Calculated properties

| crystal | symmetry | case | functional | result | experiment |
|---|---|---|---|---|---|
| ZrSe2 | P42/nmc | - | r2SCAN+D3(BJ) | calculated bandgap 0.8 eV | ZrSe2 (1T, P-3m1): band gap 1.2 eV |
| FePtPdNi | Pmm2, No. 25 | +3.6% biaxial strain in the (001) plane | revPBE | magnetic moment per atom 1.1 μB per atom | - |